- orthorhombic ZnSb in Pbca: revPBE+D3 lattice constant a 6.129 Å, lattice constant b 7.642 Å, lattice constant c 7.993 Å [expt.: a = 6.162 Å (orthorhombic ZnSb, single crystal, 9 K, single-crystal XRD, on the paper's own axes)]
- huntite-type gadolinium iron borate: revPBE+D3 (remark: D3 may have made this false) bulk modulus 155 GPa
- Tl6SeI4 in P4/mnc, on the r2SCAN+rVV10 structure: r2SCAN0 theoretical band gap 2.75 eV [expt.: band gap = 1.86 eV]
- Na3As-type sodium antimonide: PBE+D3 lattice constant a 5.254 Å, lattice constant c 9.317 Å [expt.: a = 5.36, c = 9.5 Å (α, hexagonal)]
- orthorhombic CsErZnTe3 in Cmcm, on the r2SCAN+rVV10 structure: r2SCANh (remark: 4f levels left out) theoretical least direct gap 2.23 eV [expt.: band gap = 2.12 eV (approximate value)]
- trigonal palladium ditelluride in P-3m1: HSEsol volume 23.5 Å³/atom [expt.: volume = 23.90 Å³/atom (113 K, diffraction)]
- goslarite (ZnSO4·7H2O): optB88-vdW lattice constant a 6.696 Å, lattice constant b 11.849 Å, lattice constant c 11.983 Å
- 1T-ZrSe2 in P-3m1: DFT-PBE (remark: the highest of several in any direction) LO phonon at Γ 249 cm⁻¹
- chalcopyrite zinc tin phosphide: vdW-DF3-opt2 volume 22.8 Å³/atom
- rock salt europium telluride: AM05 spin moment of Eu 6.80 μB [expt.: ordered moment = 6.94 μB (NaCl type, for Eu, extrapolated to 0 K)]
- orthorhombic CsCuZrS3 in Cmcm: PBE0 theoretical least direct gap 2.25 eV [expt.: band gap = 1.42 eV (diffuse reflectance)]
- cubic CeSn3 in Pm-3m: revPBE (remark: in its own antiferromagnetic order) magnetic moment 0.00 μB/atom
- orthorhombic strontium bismuth niobate in Cmc2_1: rVV10 (remark: without LO-TO splitting) highest zone-center phonon 839 cm-1
- orthorhombic neodymium gallate: rVV10 longitudinal speed of sound 6.03 km/s, transverse speed of sound 3.23 km/s, Debye temperature 464 K [expt.: Debye temperature = 514.2 K (77 K, from elastic constants, ultrasonic elastic constants)]
- rutile manganese(II) fluoride: RPBE (remark: the highest of several in any direction) LO phonon at Γ 428 cm⁻¹
- orthorhombic barium titanium germanate in Cmm2: RPBE electronic permittivity 3.38
- D023 hafnium trialuminide: MACE-MPA-0 (a learned potential that was trained on PBE), at its own relaxed structure and not DFT's formation energy -0.39 eV/atom [expt.: formation enthalpy = -148 kJ/mol (powder, 300 K, high-temperature direct drop calorimetry)]
- cubic ScRh3 in Pm-3m: r2SCAN+D3 formation energy -0.66 eV/atom [expt.: formation enthalpy = -0.5358 eV/atom (powder, direct synthesis calorimetry)]
- MAX-phase Ti2GeC: OFR2 bulk modulus 168 GPa [expt.: bulk modulus = 211 GPa (298 K, compression)]
- inverse spinel NiFe2O4 in Imma: revPBE+D3 (remark: D3 may have made this false) isotropic shear modulus 59.5 GPa, isotropic Young's modulus 161 GPa, isotropic Poisson's ratio 0.353 [expt.: NiFe2O4 (Fd-3m): shear modulus = 73.4 GPa (polycrystal, 298 K), Young's modulus = 180 GPa, Poisson's ratio = 0.327 (polycrystal, 298 K)]
- cubic CeRu4P12 in Im-3: hybrid DFT (HSE06) lattice constant a 8.020 Å [expt.: a = 8.038 Å (X-ray diffraction)]
- tetragonal barium titanate: PBE0 volume 12.9 Å³/atom [expt.: volume = 12.86 Å³/atom (diffraction)]
- orthorhombic bismuth zinc oxyborate in Pba2: DFT-PBE formation energy -1.78 eV/atom
- V2CAs MAX phase: r2SCAN+D3 magnetic moment 0.00 μB/atom
- rutile nickel fluoride in P4_2/mnm: vdW-DF3-opt2 (remark: in its own antiferromagnetic order) magnetic moment 0.00 μB/atom
- ZnCo2O4 in Fd-3m: MS2 lattice constant a 8.068 Å [expt.: a = 8.124 Å (spinel)]
- α-lithium zinc phosphate: BLYP static dielectric constant 6.1
- rhombohedral manganese bismuth telluride in R-3m: DFT-PBEsol isotropic shear modulus 20.5 GPa, isotropic Young's modulus 51.5 GPa, isotropic Poisson's ratio 0.256, elastic constant C11 69.6 GPa, elastic constant C12 22.5 GPa, elastic constant C13 24.3 GPa
- orthorhombic La3CuO2S3 in Pnma, on the r2SCAN structure: LAK theoretical least direct gap 1.33 eV
- chalcopyrite TlCuSe2: r2SCAN+rVV10 lattice constant a 5.857 Å, lattice constant c 11.778 Å [expt.: a = 5.844, c = 11.65 Å (chalcopyrite, 298 K, low-temperature form)]
- Tl2Cu2SnS4 in Ibam: OFR2 formation energy -0.36 eV/atom
- rock-salt NbC in Fm-3m: r2SCAN-L magnetic moment 0.00 μB/atom